First-principles data

- ordered InGa0.5Al0.5S3 (R3), R3 order with 100% unlike pairs: HSE06+D3(BJ)-ATM calculated bandgap 2.00 eV
- W3MoTe8 (P-6m2): rVV10 polycrystalline shear modulus in the Voigt-Reuss-Hill approximation 28.32 GPa, Young's modulus (Voigt–Reuss–Hill average) 69.02 GPa, single-crystal elastic constant C11 119.5 GPa, single-crystal elastic constant C12 27.70 GPa, single-crystal elastic constant C13 14.38 GPa
- InAlNSb (P3m1): DFT (PBEsol) (remark: without LO-TO splitting) maximum zone-center phonon frequency (no LO-TO splitting) 658 cm^-1
- ordered HfW0.5Mo0.5O4 (Cmmm): DFT-LDA net spin moment 0.16 μB per atom
- B2 Mn1 (P6/mmm), -3.6% biaxial strain in the (11-20) plane: DFT (r2SCAN) (remark: not the ground state; doubtful) frequency of the lowest Γ-point optical mode (negative values denote imaginary frequencies) 341.0 cm^-1
- Mn1 Te1 (P6_3/mmc), at 1 GPa: hybrid DFT (HSE06) maximum site-projected spin moment 4.306 μB [measured: Mn1 Te1 (P63/mmc): ordered moment = 4.62 μB (for Mn, at 2 K, by neutron diffraction, on a single crystal)]
- C2 Si1 Zr1 (P6_3mc): DFT (PBE) B0 157 GPa
- ordered Zn0.25Cd0.75Se (P-43m): AM05 formation energy -0.54 eV atom⁻¹
- Co5 Ge2 Pd1 Si1 (Amm2), on the lattice of Pt5PdGe2Si: DFT (PBEsol) mean NN distance 2.433 Å, mean radius of the first coordination shell around the cobalt site 2.670 Å
- Pb2 S2 Sn1 Te1 (Immm), -1.5% biaxial strain in the (001) plane: DFT (PBE) energy difference ΔE with respect to the unstrained lattice 3.842 meV per atom, average in-plane stress (σxx + σyy)/2 (tensile > 0) -1.446 GPa
- La1 Lu1 O3 (P-3m1): DFT (PBEsol) calculated Eg^dir 3.309 eV [measured: La1 Lu1 O3 (Pnma): optical gap = 5.6 eV (at an unstated temperature, on a single crystal)]
- ordered W0.5Mo0.5Se1.75Te0.25 (Pm), -1% biaxial strain in the (001) plane: GFN1-xTB (tight binding) cell volume per atom 19.1 Å³ per atom
- Fe3Co3PtNi5 (Pm), +2.4% uniaxial strain along [001]: PET-OMat-S (machine-learned potential) cell volume per atom 11.6 Å³ per atom
- VNbO4 (Cm): AM05 net spin moment 0.29 μB per atom
- ordered AlSb0.25P0.75 (P-43m): DFT (PBE) cell volume per atom 23.0 Å³ per atom
- PbSiCSn (P3m1): DFT (PBEsol) electronic DOS in a window of about ±0.4 eV centered on the Fermi energy 0.342 states/eV per atom